Simulation summary

Sr3HfTi2O9 [P-3m1, No. 164] by SevenNet-l3i5 (machine-learned potential) -> C44 101.4 GPa, highest phonon frequency at q = 0 for the cell used in the calculation 826.5 cm^-1, Poisson's ratio (Voigt–Reuss–Hill average) 0.255, longitudinal sound speed in the polycrystalline material 7.034 km s⁻¹, polycrystalline shear wave velocity 4.032 km s⁻¹, Debye temperature Θ_D from the average sound velocity 568.7 K
K4BePAs [R3m], (11-20) surface, 8.5 Å film by PET-MAD-S 1.6 (machine-learned potential) -> surface energy per unit area 0.4 J/m2
PbGe7 [P3m1, No. 156], neutral Ge vacancy (site 2 of 7), supercell of 32 atoms by GGA-PBE (remark: doubtful) -> density of electronic states g(E) within roughly 0.4 eV on either side of the Fermi level 0.245 states/eV per atom
GaAlO3 [P1, No. 1], neutral Al on the Ga site (6-fold site), supercell of 30 atoms by GGA-PBE -> average outward displacement of the defect's nearest neighbors -0.063 Å, largest atomic shift in the host crystal 0.084 Å
ordered Cd0.5Zn0.5S [R3m, No. 160], (11-20) surface plane, 8.0-Å-thick slab by LAK -> calculated electronic band gap 2.6 eV
ordered In0.25Ga0.75Sb [P-43m, No. 215] by mBJ -> CBM effective mass 0.04 m_0
Ti2WNbSi4 [Pmm2, No. 25] by GGA-PBEsol -> density of electronic states g(E) within roughly 0.4 eV on either side of the Fermi level 0.518 states/eV per atom
NiFe [P4/mmm, No. 123], (110) surface plane, 6.9-Å-thick slab by GGA-PBEsol -> average nearest-neighbor distance ⟨d_NN⟩ 2.401 Å, film thickness t from the outermost nuclear positions 5.203 Å, closest atom–atom distance 2.380 Å
BC2N [P2221, No. 17] by GGA-PBEsol -> calculated max. energy gap near E_F 1.955 eV, calculated energy gap between occupied and unoccupied states 1.955 eV; vs measured: BC2N (phase not stated): band gap = 2.1 eV (indirect, high-resolution EELS)
Mg4Zn2S3Te3 [Cm, No. 8] by GGA-PBEsol -> ΔE_f -0.9 eV atom⁻¹
ordered GaAs0.5Sb0.5 [R3m, No. 160], Sn incorporated on the Sb sublattice (site 2 of 2), 1/8 substitution by GGA-PBEsol (remark: doubtful) -> substitutional energy 0.5 eV
SeS2 [C2] by PBE+D3(BJ) -> density ρ 3.342 g/cc, average nearest-neighbor distance ⟨d_NN⟩ 2.134 Å, cell length a 7.575 Å, cell parameter along the b axis 4.028 Å, length of lattice vector c 4.660 Å, β angle of the conventional unit cell 90.61 degrees
HfWNi4, (100) thin film, ~8 Å slab cut parallel to {001} of the tetragonal parent structure, with Pt occupying the outermost Ni sites by GGA-PBEsol -> density of electronic states g(E) within roughly 0.2 eV on either side of the Fermi level 0.881 states/eV per atom
Ru2Pt [Immm, No. 71], (001) surface plane, 8.3-Å-thick slab by r2SCAN+D3(BJ)-ATM (remark: doubtful: it includes the strain energy of another functional's geometry) -> surface energy per unit area 3.6 J/m2
Cd6SSe5 [R3, No. 146], Sb incorporated on the Cd sublattice (site 3 of 4), 1/12 substitution by GGA-PBEsol (remark: doubtful: it includes the strain energy of another functional's geometry) -> substitutional energy 2.5 eV
MoSeTe [Pm, No. 6] by LDA -> density of electronic states g(E) within roughly 0.4 eV on either side of the Fermi level 0.356 states/eV per atom
BaSrHfTiO6 [F-43m, No. 216] by GGA-PBE -> ΔE_f -3.2 eV atom⁻¹
TiNbCuAl5 [P4/mmm, No. 123], neutral Nb on the Ti site, supercell of 32 atoms by r²SCAN -> average outward displacement of the defect's nearest neighbors 0.007 Å, largest atomic shift in the host crystal 0.043 Å
B1 InN, W incorporated on the In sublattice, 1/16 substitution by GGA-PBEsol -> cell length a 4.660 Å, avg. dopant–NN distance (6 neighbors) 2.130 Å, per-atom volume change ΔV/V_0 1.294 %
NaCl-type SnSb, (110) surface plane, 4.3-Å-thick slab by GGA-PBEsol -> surface energy per unit area 0.4 J/m2
AlSb [F-43m], neutral Al vacancy, 32-atom cell, Al-rich by r2SCAN+D4 (remark: doubtful: it includes the strain energy of another functional's geometry) -> defect formation enthalpy ΔH_f 3.1 eV
ordered Ge0.5Si0.5O2 [Cmmm, No. 65], (100) surface plane, 15.3-Å-thick slab by PBE0@PBE -> EA 4.1 eV
ZrHg3 [Pm-3m], Zn substituting for Zr, 1 in 8 by GGA-PBEsol -> substitutional energy 1.6 eV
TaNbW6Si6Ge2 [Fmm2] by GGA-PBEsol -> density of electronic states g(E) within roughly 0.4 eV on either side of the Fermi level 0.595 states/eV per atom, TaW3Si3Ge–NbW3Si3Ge mixing energy (Pmm2 endmembers as reference) -0.138 meV/atom
ordered Ga0.5In0.5Sb [P3m1, No. 156], (11-20) surface plane, 8.8-Å-thick slab by AM05 (remark: doubtful) -> density of electronic states g(E) within roughly 0.2 eV on either side of the Fermi level 0.507 states/eV per atom
In3GaSe3S [P3m1, No. 156], neutral Ga self-interstitial, 32 atoms per supercell, pure elements as reference by r2SCAN+rVV10 (remark: doubtful: it includes the strain energy of another functional's geometry) -> defect formation enthalpy ΔH_f 1.7 eV
HfZrTi2O8 [P2, No. 3], neutral Ti vacancy (site 2 of 2), supercell of 24 atoms by GGA-PBEsol -> average outward displacement of the defect's nearest neighbors 0.331 Å, largest atomic shift in the host crystal 0.660 Å
rutile-type SiO2 by r²SCAN -> mean atomic volume 8 Å³/atom; vs measured: volume = 7.77 Å³/atom (diffraction)
Ta4BC [I422, No. 97] by r²SCAN -> density of electronic states g(E) within roughly 0.4 eV on either side of the Fermi level 0.408 states/eV per atom
Ga2AlAs2Sb [Imm2, No. 44] by HSEsol -> calculated electronic band gap 1.2 eV
NaInTe2 [I4/mcm, No. 140], (101) surface plane, 8.1-Å-thick slab by GGA-PBEsol -> average nearest-neighbor distance ⟨d_NN⟩ 2.874 Å, film thickness t from the outermost nuclear positions 6.341 Å, closest atom–atom distance 2.640 Å
LaTe3 [Cmcm, No. 63], 2D sheet, 2 layers thick by PBE+D3(BJ) -> electron work function 5.0 eV; vs measured: LaTe3 (Cmcm): work function = 4.7 eV (film, 20 nm, (010) face, Kelvin probe force microscopy immediately after exfoliation)